Computed values

AgCuIn2Bi4 [P3m1] by DFT (PBEsol) => volume per atom 26.7 Å^3/atom
diyttrium carbide [R-3m, No. 166] by HISS => volume per atom 23.1 Å^3/atom [experiment: volume 22.71 Å³/atom (diffraction)]
Sc8Si [I4/mmm, No. 139] by MACE-MPA-0 (machine-learned potential) => volume per atom 22.4 Å^3/atom
TaNbPt8 [Cmmm, No. 65] by rMS-RPBEl (remark: doubtful: it includes the strain energy of another functional's geometry) => E_form -0.36 eV/atom